B1 LaN by WC → volume per atom 18.2 A^3/atom [measured: volume 18.30 Å³/atom (diffraction)]
YScInN3 [C2/m] by optB88-vdW → electron effective mass m* 0.39 m0
rhombohedral PbZnSe$_{2}$ [No. 166] by GGA-PBEsol → D$_{calc}$ 7.786 g/cc, average nearest-neighbor distance 2.767 angstrom, a 3.986 angstrom, lattice constant c 20.02 angstrom, mean Se-site bond distance (CN = 6) 2.852 angstrom
orthorhombic ScMnPt [No. 38] by GGA-PBE → a 4.135 angstrom, length of lattice vector b 11.67 angstrom, lattice constant c 6.627 angstrom